Computed values

At the HSE06@PBE level, Pb2ZrSnO6 [I4mm] shows a computed bandgap of 3.42 eV. According to GW (G₀W₀@LDA), aluminum monoselenide (AlSe) [C2/m] has a computed bandgap of 2.18 eV. At the DFT (LDA) level, Mn₃Fe₃Sn₂ [P6̄m2] (ε_biax = +3% in the (0001) plane) shows a computed bandgap of 0.00 eV. At the optB88-vdW level, Os₃NiSb₃As₅ [Pm] (ε_biax = -1% in the (001) plane) shows a computed bandgap of 0.00 eV. At the HSE06@PBE level, KSrLaWO6 [F-43m] shows a computed bandgap of 4.25 eV. At the DFT-PBE level, A15 Nb3Os [Pm-3n] (+2% uniaxial strain along [001]) shows a computed bandgap of 0.00 eV. As measured, unstrained Nb3Os (A15, Pm-3n) has a band gap of 0 eV (a metal, no gap). At the HSE06@PBE level, ordered Cd₀.₅Zn₀.₅S [R3m] shows a computed bandgap of 2.22 eV. According to WC, LiLaPbP₂ [Pmmm] has a computed bandgap of 0.00 eV. At the PBE+U level, Cu₂GaScO₄ [P3̄m1] shows a computed bandgap of 1.34 eV. According to DFT-HSE06, tsumoite (bismuth monotelluride) (remark: doubtful: the gap is so narrow that the bands may be crossed or inverted) has a computed bandgap of 0.07 eV. At the DFT-HSE06 level, Sn6SSe5 [Amm2] (-3% biaxial strain in the (001) plane) shows a computed bandgap of 0.00 eV. According to HSE06@PBE, wurtzite gallium phosphide (ε_biax = +3% in the (0001) plane) has a computed bandgap of 1.44 eV. Experiment gives GaP (P63mc) a band gap of 2.19 eV (nanostructure, film, 10 K, photoluminescence excitation).